Simulation summary

At the GGA-PBE level, TaSiC2 [#6] (uniaxial [001] strain of -0.75%) shows a computed band gap of 0.0 eV.

According to HSE06@PBE, InTe [#187] has a computed band gap of 0.7 eV. Experiment gives InTe (I4/mcm) a band gap of 0.22 eV (polycrystal, optical absorption).

According to HSE06 hybrid DFT, C40 CrSi2 (uniaxial [0001] strain of +1%) has a computed band gap of 1.4 eV. Experimentally, unstrained CrSi2 (hexagonal C40, P6222) has a band gap of 0.4 eV (quoted from earlier experiments).

At the DFT-LDA level, NbSi [#65] shows a computed band gap of 0.0 eV.

At the GFN1-xTB (tight binding) level, a nanosheet of NbSSe (uniaxial strain ε_yy = -0.75%, y in-plane and ⊥ shortest lattice vector) shows a computed band gap of 0.0 eV.

At the DFT-LDA level, Sn2AsF [#31] (at p = 0.5 GPa) shows a computed band gap of 0.2 eV.

At the GGA-PBE level, In2Ga2AlP5 [R3m] (at 1.5 GPa) shows a computed band gap of 0.9 eV.

According to HSE03, a nanosheet of LuTaS2Se2 has a computed band gap of 0.3 eV.

At the r2SCAN meta-GGA level, Sn3Ge3Si6N16 [#1] shows a computed band gap of 3.1 eV.

According to PBE0, W2MoSi6 [C222] (+1% biaxial strain in the (001) plane) has a computed band gap of 1.0 eV.

According to HSE03, Mg2ZnO3 [#164] (+2% equibiaxial strain in (0001)) has a computed band gap of 4.5 eV.

According to HSE06@PBE, MgZnO2 [#99] has a computed band gap of 3.8 eV. As measured, Mg0.5Zn0.5O (alloy) has a band gap of 4.5 eV (film).